rhombohedral GaAlO3 (space group R-3), (0001)-plane biaxial strain: -0.75% by MACE-MPA-0 (machine-learned potential) → volume 9.2 Å³ per atom
cubic perovskite caesium cadmium fluoride (space group Pm-3m), +3.6% strain along the [001] axis, no transverse cell relaxation by GGA-PBE → electron effective mass 0.41 electron masses
orthorhombic PtCoGeSi (space group Pmc21) by MACE-MPA-0 (machine-learned potential) → formation energy -0.49 eV per atom
orthorhombic CoSe (cobalt monoselenide) (space group Cmcm), +2% equibiaxial strain in (001), other strain components zero by GGA-PBE → density of states within about 0.4 eV of the Fermi level 0.947 states/eV per atom, largest spin moment on one atom 1.023 μB, energy relative to the unstrained cell 6.616 meV/atom, mean in-plane stress, positive in tension 3.882 GPa
monoclinic Sn5Ge3O8 (space group Cm) by MACE-MPA-0 (machine-learned potential) (remark: doubtful: it includes the strain energy of another functional's geometry) → formation energy -1.30 eV per atom
TaWCo6 (space group Fm-3m) by MACE-MPA-0 (machine-learned potential) → formation energy -0.13 eV per atom
TaNb2VO10 (space group P-4) by GGA-PBEsol → formation energy -2.64 eV per atom
tetragonal diruthenium trisilicide, -3% [001] uniaxial strain by GGA-PBEsol → energy relative to the unstrained cell 11.06 meV/atom, uniaxial stress, positive in tension -8.641 GPa
WS2 (space group P63/mmc), +1.5% shear strain between [11-20] and [0001] by PET-OMat-S+D3(BJ) (machine-learned potential) → energy relative to the unstrained cell 0.175 meV/atom, shear stress 0.201 GPa
hexagonal Ti2PbC (space group P63/mmc), (0001)-plane biaxial strain: -0.75% by GGA-PBEsol → volume 15.0 Å³ per atom
hexagonal Hf3Cr2Al3 (space group P63/mcm) by GGA-PBEsol → density 9.145 g/cm³, mean distance to the nearest neighbour 2.639 Å, lattice constant a 7.750 Å, lattice constant c 5.030 Å, mean distance from the Cr site to its 8 nearest neighbours 2.619 Å
CdPb5O6, sheet, -0.5% uniaxial strain in its plane, at right angles to a shortest lattice vector by PW91 (remark: doubtful) → ionization energy 4.62 eV
orthorhombic PbTiO4 (space group Cmmm) by SCAN → formation energy -2.13 eV per atom
MnP-type platinum monosilicide by PET-OMAD-S (machine-learned potential) → volume 14.9 Å³ per atom; vs observed: volume = 14.95 Å³/atom (diffraction)
La2MoSbSe2 (space group P-4m2) by MACE-MPA-0 (machine-learned potential) → elastic constant C11 91.21 GPa, elastic constant C12 66.51 GPa, elastic constant C13 43.92 GPa, elastic constant C33 99.85 GPa, elastic constant C44 -2.71 GPa
19H-carborundum (space group P3m1) by r2SCAN+D4 → calculated smallest direct gap 3.546 eV; vs observed: SiC (3C, F-43m): smallest direct gap = 6.0 eV (298 K)